Computed values

According to r²SCANh, CsAgTe (P-6m2) has a cell volume per atom of 37.7 Å^3/atom.

At the PET-OMat-S (machine-learned potential) level, ordered W1.5Mo1.5Al (P-4m2) shows a lowest zone-centre optic mode frequency (negative when imaginary) of 59.94 cm^-1.

At the r2SCAN level, ordered In0.6Ga0.4P0.4Sb0.6 (C2) (biaxially strained by +0.8% in the (010) plane) shows a cell volume per atom of 28.8 Å^3/atom.

According to HSE06, Cs2SrMg2S4 (C2/m) has a lowest zone-centre optic mode frequency (negative when imaginary) of 35.86 cm^-1.

At the r²SCAN+SOC level, ordered La2Pt2Mg0.5Cd0.5 (C2/m) shows a density of states N(E) averaged over approximately E_F ± 0.4 eV of 0.647 states/eV per atom.

At the PBEsol level, YAgO2 (P63/mmc) shows a cell volume per atom of 16.1 Å^3/atom.

At the PBEsol level, Pt2Al (Fm-3m) (remark: without LO-TO splitting) shows a highest Γ-point phonon frequency of 363 cm^-1.

At the r2SCAN level, Mg3Zn2O5 (C2/m) shows a lowest zone-centre optic mode frequency (negative when imaginary) of 139.2 cm^-1, a mean phonon thermal conductivity κ_ph at a temperature of 300 K of 11.53 W/(m·K) and a directionally averaged lattice thermal conductivity at 300 K without isotope scattering of 11.73 W/(m·K).

According to PBEsol, zinc telluride (biaxially strained by +2.25% in the (111) plane) has a calculated bandgap energy of 0.95 eV. Measurements on unstrained ZnTe (F-43m) find a band gap of 2.26 eV.

At the PET-MAD-S 1.6 (machine-learned potential) level, epsilon-iron monosilicide shows a cell volume per atom of 10.7 Å^3/atom.

At the HSE06+BSE level, antifluorite lithia shows an electron–hole binding energy of the lowest direct excitonic state of 0.968 eV, a first bright exciton energy E_X of 6.109 eV and a refractive index at λ = 589 nm from the Bethe–Salpeter equation of 1.829. Measurements on it find a refractive index of 1.644 (at 589.3 nm, 293 K).

At the SG4 level, CaYIr2 (P4/mmm) (remark: doubtful) shows a mean carrier speed at the Fermi energy of 6.750 10⁵ m/s.

At the HSE06 level, AlGaN2 (P-4m2) (4 + 4 superlattice) shows a calculated bandgap energy of 3.78 eV.

At the SOGGA level, NiSn (P6_3/mmc) (same cell size and shape as PtSn) (remark: without LO-TO splitting) shows a highest Γ-point phonon frequency of 156 cm^-1.

At the r²SCAN+D3(BJ)-ATM level, Na2YLiI5Br (P1) shows a cell volume per atom of 35.8 Å^3/atom.

At the HSE06 level, ordered PdIn0.5Al0.5 (P4/mmm) shows a density of states N(E) averaged over approximately E_F ± 0.2 eV of 0.244 states/eV per atom, a modulus of rigidity (Hill average) of 49.43 GPa, a modulus of elasticity (Hill average) of 132.8 GPa, an elastic stiffness c11 of 192.8 GPa, an elastic stiffness c12 of 121.1 GPa and an elastic stiffness c13 of 114.9 GPa.

According to PBEsol, Ca2Bi2O7 (P-1) has a ΔE_f of -1.63 eV atom⁻¹.

At the TASK level, Rb3InH6 (Fm-3m) shows an electron band mass of 0.40 mₑ.

At the PBEsol level, ordered BeSn0.5Si0.5P2 (I-4) (biaxially strained by +2% in the (001) plane) shows a strain energy E_s of 6.701 meV atom⁻¹ and an average of the two in-plane principal stresses (tension taken as positive) of 2.915 GPa.

According to r²SCAN+D3(BJ), irarsite (IrAsS) (P2_13) has a static dielectric constant κ of 16.7.

At the PET-OMat-S (machine-learned potential) level, MgCo5 (P-62m) (remark: without LO-TO splitting) shows a highest Γ-point phonon frequency of 355 cm^-1.

At the HSEsol+SOC level, beta-tungsten diphosphide shows a cell volume per atom of 14.3 Å^3/atom. In the lab, it shows a volume of 14.64 Å³/atom (diffraction).

According to rVV10, ZrS2Br2 (C2/m) has a cell volume per atom of 26.6 Å^3/atom.

According to optB88-vdW, CsRb2Ir3Te6 (Cm) (remark: doubtful: it includes the strain energy of another functional's geometry) has a ΔE_f of -0.52 eV atom⁻¹.